DFT results

SrIn3Ge (I4mm), compare: mixture by PBEsol against the same mixture -> energy in PBEsol above the mixture of its competing phases 46 meV per atom
Ba(NO2)I (Pnma) by DD-r2SCANH with spin-orbit coupling -> excess of the least direct gap over the band gap by DD-r2SCANH 0.00 eV
RhPb2 (I4/mcm) by r2SCAN+rVV10 -> volume 21.9 Å³ per atom [measured: volume 21.64 Å³/atom (diffraction)]
M′-neodymium tantalate by r2SCAN -> volume 13.2 Å³ per atom [measured: NdTaO4 (C2/c): volume 13.12 Å³/atom (diffraction)]
PdHg2 (P4/mmm) by r2SCAN+rVV10 -> density 12.90 g/cm³, energy above competing phases 4 meV/atom, cohesive energy 2.16 eV/atom, states at Fermi level 0.43 per eV per atom
Cs2CaSiTe4 (Fddd) by r2SCAN+rVV10 -> shear modulus 5.2 GPa, Young's modulus 13.6 GPa
HfI2Cl2 (P2/c) by HSE06+D3 -> calculated least direct gap 3.32 eV, density 5.06 g/cm³, energy above competing phases 15 meV/atom
Hg2Ta3S6 (P-6m2) by r2SCAN -> width of the clear window above the lowest plasmon 0.58 eV, width of the hyperbolic range of photon energy 0.70 eV, chroma C* 5, lightness L* 63, redness a* 0.00, yellowness b* 5